Calculated properties

At the HSE06 level, langasite-type Sr3Ga3NbSi2O14 shows a calculated bandgap energy of 5.35 eV.
According to r²SCAN, Sr2RhPd4Sb3 (No. 115) has a nearest-neighbour bond length d(Pd–Sb) of 2.60 Å, a nearest-neighbour bond length d(Rh–Pd) of 2.69 Å and a nearest-neighbour bond length d(Sr–Pd) of 3.35 Å.
At the r²SCAN level, SrTi2Sb2O (No. 123) shows a magnetic moment per atom of 0.00 μB/atom.
According to r²SCAN, Mg2Ni5ZnB2 (No. 127) has a nearest-neighbour bond length d(Ni–B) of 2.03 Å, a nearest-neighbour bond length d(Mg–B) of 2.46 Å and a nearest-neighbour bond length d(Ni–Zn) of 2.48 Å.
According to r²SCAN, Ca5Au2Sb (I4/mcm) has a plasma frequency of 2.10 eV, an rms electron group velocity at E_F of 3.24 ×10⁵ m/s, a ρλ of 38.4 ×10⁻¹⁶ Ω m², a lowest free-carrier plasma energy of 2.09 eV, an ω_p,max of 2.11 eV and a resistivity–mean free path product along the best axis of 38.2 ×10⁻¹⁶ Ω m².
At the r²SCAN+rVV10 level, C22H24O2 (No. 2) shows an atomic volume of 8.5 A^3/atom. Measurements on it find a volume of 9.09 Å³/atom (200 K, diffraction).
According to r²SCAN+rVV10, C14H14O2S2 (No. 2) has an n-type DOS effective mass of 8.2 mₑ, an electron effective density of states (Nc) at room temperature of 5.9e+20 cm⁻³, a ΔE to next CB of 0.84 eV, a hole eff. mass of 3.6 mₑ, a hole DOS mass m_dh of 4.1 mₑ and a 300 K effective density of valence-band states N_V of 2.1e+20 cm⁻³.
At the r²SCAN level, ThPd2Si2 (No. 139) shows an avg. Im ε_inter for λ from 800 to 2500 nm of 22.
At the r²SCAN level, Ce2RuZn4 (No. 129) shows a Zn–Zn nearest-neighbor distance of 2.51 Å, a nearest-neighbour bond length d(Ce–Ru) of 2.58 Å and a nearest-neighbour bond length d(Ce–Zn) of 3.03 Å.
According to r²SCAN, Nd3Cu4Ge4 (No. 71) (remark: metallic, and in good metals electrons carry most of the heat) has a B/G of 1.64, a longitudinal speed of sound of 4.75 km/s, a v_t of 2.76 km/s, an average acoustic velocity of 3.06 km/s, a Debye temperature θ_D of 343 K and a κ_min of 0.81 W/mK.
According to r²SCAN, HfVCo (Amm2) has a Hf 5d electron count per atom (filled states) of 3.2, a DOS-weighted average of E − E_F over occupied Hf 5d states of -2.04 eV, a V 3d electron count per atom (filled states) of 4.0, a DOS-weighted average of E − E_F over occupied V 3d states of -1.56 eV, a Co 3d electron count per atom (filled states) of 7.8 and a DOS-weighted average of E − E_F over occupied Co 3d states of -2.28 eV.
According to r²SCAN+rVV10, C7H15N3O6 (P1) has an n-type DOS effective mass of 10 mₑ, an electron effective density of states (Nc) at room temperature of 8.3e+20 cm⁻³, a ΔE to next CB of 0.29 eV, a hole eff. mass of 5.4 mₑ, a hole DOS mass m_dh of 8.2 mₑ and a 300 K effective density of valence-band states N_V of 5.8e+20 cm⁻³.
At the r²SCAN level, La5AgIn4 (No. 123) shows a DOS at the Fermi level of 0.60 per eV per atom.
At the r²SCAN+rVV10 level, NaTbIn2Cl6 (No. 14) shows a magnitude of e²qQ/h at the In site of 24.9 MHz and a highest ν_NQR(In) of 4.15 MHz.
At the HSE06 level, Rb3PaS4 (Cmmm) shows a calculated bandgap energy of 2.73 eV.
At the r²SCAN level, LaNi5B2 (Immm) shows an elastic stiffness C11 of 237 GPa, an elastic stiffness C12 of 140 GPa, an elastic stiffness C13 of 125 GPa, an elastic stiffness C22 of 295 GPa, an elastic stiffness C23 of 102 GPa and an elastic stiffness C33 of 241 GPa.